Calculated properties

Calculations on Ga2Al2N3P in No. 160 (biaxial ε∥ = -0.5%, (0001) plane) with DFT-LDA yield a theoretical energy gap of 0.0 eV.
Calculations on Mn3Co2 in No. 15 with HSE06 hybrid DFT yield an average DOS within approximately ±0.2 eV of the Fermi level of 0.847 states/eV per atom.
Calculations on Ga3SbSe2Te4 in No. 6 with rev-vdW-DF2 yield a harmonic mean of the directional hole effective masses of 0.370 m0 and a median energy of optical transitions of 2.164 eV.
Calculations on rock-salt GaTe in Fm-3m with LAK yield an average DOS within approximately ±0.2 eV of the Fermi level of 0.419 states/eV per atom and an average vF of 10.89 10⁵ m/s.
Calculations on Mn2Pd4InBi in No. 166 with DFT (PBEsol) yield an enthalpy of formation of -0.2 eV/atom.
Calculations on Cs3MoO3H3 in No. 146 with HSE06 hybrid DFT yield a density of 4.370 g cm⁻³, a mean nearest-neighbor separation of 2.166 angstrom, an a-axis length of 6.651 angstrom, a unit-cell parameter c of 16.24 angstrom and a first-shell ⟨d⟩ at the H site of 1.847 angstrom.
With r2SCAN meta-GGA, we obtain for PtNi2In in No. 119 an enthalpy of formation of -0.2 eV/atom.
Calculations on manganese(II) fluoride (MnF2) in No. 125 with HSE06 hybrid DFT (remark: doubtful: differences from other cells or methods may come from unequal k-meshes, smearings or other settings) yield a largest on-site spin moment of 4.568 μ_B. Experiment gives MnF2 (P42/mnm) an ordered moment of 5.04 μB (for Mn, the spin part alone, by magnetic x-ray diffraction).